Computed values

DFT (LDA) run on Mg2Rh3In in P4/mmm, (101) surface, 11.9 Å film finished: workfunction = 4.1 eV
WC run on HfMgSc2 in P4/mmm, tetragonal, (110) facet, 11.3 Å thin film finished: workfunction = 2.7 eV
DFT (PBEsol) run on Pd2TeSe3 in Pc, neutral Pd vacancy (next to 4 Se and 2 Te), 24-atom cell finished: mean radial displacement of the defect's first coordination shell (positive outward) = -0.027 Å, displacement d_max of the most displaced host atom = 0.117 Å
PET-OMat-S (machine-learned potential) run on NiP2Si in P3m1, trigonal, (11-20) facet, 5.2 Å thin film finished: γ_surf = 0.9 J m⁻²
MACE-MPA-0 (machine-learned potential) run on Sr2Ag4GaSn3 in C222, Sb substituting for Sn (4-fold site), 1 in 9 finished: ΔE_sub = -0.2 eV
DFT (LDA) run on Cl5Cs2IrO in Cmcm, orthorhombic, (001) facet, 4.3 Å thin film (remark: doubtful: it includes the strain energy of another functional's geometry) finished: γ_surf = 0.2 J m⁻²
HISS run on Au2GaZr in Fm-3m, cubic, (110) facet, 7.0 Å thin film finished: workfunction = 4.4 eV
rVV10 run on bismuth(III) telluride in R3m, rhombohedral, nanosheet, number of layers: 2 finished: energy of cleavage = 0.4 J m⁻²
PBEsol+D3 run on Cd2HgSe3 in Imm2, orthorhombic, arsenic atom occupying a mercury lattice site, substitution level 1/5 finished: calculated largest E_g near the Fermi energy = 0.594 eV, calculated gap between the highest occupied and lowest unoccupied levels = 0.000 eV
Stillinger-Weber (force field) run on S3Te4Zn7 in Imm2, orthorhombic finished: VRH shear modulus G = 32.42 GPa, modulus of elasticity (Hill average) = 86.45 GPa, isotropic Poisson ratio (VRH) = 0.333, longitudinal wave speed c_L in a polycrystal = 5.033 km/s, speed of sound (shear waves, polycrystal) = 2.516 km/s, Debye temperature from elastic constants = 288.8 K
DFT (PBEsol) run on LaPtSi in Fdd2 finished: electronic density of states near the Fermi level (within about 0.4 eV) = 0.679 states/eV per atom
WC run on Pb3SSe2 in P2_1/m, monoclinic, (100) facet, 14.8 Å thin film finished: E_vac − E_VBM = 4.8 eV
rMS-RPBEl run on Ba3In2Bi4, (010) film, about 7 Å thick (on the ordered crystal's own axes), with Tl for the outermost In finished: electronic density of states near the Fermi level (within about 0.2 eV) = 0.303 states/eV per atom
DFT (PBEsol) run on Cd3SSe2 in P3m1, trigonal, antimony atom occupying a selenium lattice site (site 4 of 4), Sb doping level: 25% finished: calculated gap between the highest occupied and lowest unoccupied levels = 0.000 eV
DFT (PBEsol) run on r-Al2Ti finished: V/N = 16 A^3/atom; vs experiment: Al2Ti (Cmmm): volume 16.09 Å³/atom (diffraction)
DFT (r2SCAN) run on Ag2LaSi2 in I4/mmm, tetragonal, (100) facet, 6.4 Å thin film (remark: doubtful) finished: electronic density of states near the Fermi level (within about 0.2 eV) = 0.444 states/eV per atom